Formula, Symmetry, Case, Functional, Remark, Result, lab value
"sodium-doped SnSe with a dopant concentration of 10^18.1 cm⁻³, grown at 300 °C and anion share 1", -, -, HSE (33% exact exchange) defect energies in mass action, -, log10 of the hole concentration in cm⁻³ 18.20; supersaturation expressed as a chemical potential difference -0.138 eV, -
TaAsSeS, R-3m, -, r²SCAN, -, E_f -0.8 eV/atom, -
In2BaO4, Pnma, -, r2SCAN+rVV10, -, theoretical VBM–CBM gap 2.5 eV, "In2BaO4 (monoclinic, P21/c): band gap = 2.8 eV (powder, diffuse reflectance)"
Pd on the Rh(100) seed (0.3 ML/s deposition at 370 K), -, -, VASP (PBE), -, terrace migration barrier 0.694 eV; step-descent barrier 0.729 eV; decimal logarithm of the island density per square centimetre 12.93; fraction of the seed layer still exposed at 1 ML 25.0 %; atoms incorporated in the seed via site exchange 0.0 %, -
Nd2GaAlO6, P21/c, -, r²SCAN, 4f moments left out, net magnetization 0.0 μB per atom, -
ZrAg2K2Te4, C222, -, HSE, -, theoretical smallest valence-to-conduction band separation at the same k-point 1.91 eV, -
SnSrS3, Pnma, -, HSE, -, theoretical VBM–CBM gap 1.6 eV, -
Ir3Ac2Li(0001) surface, R-3m, another cut, GGA-PBE, -, E_surf 1.0 J/m2, -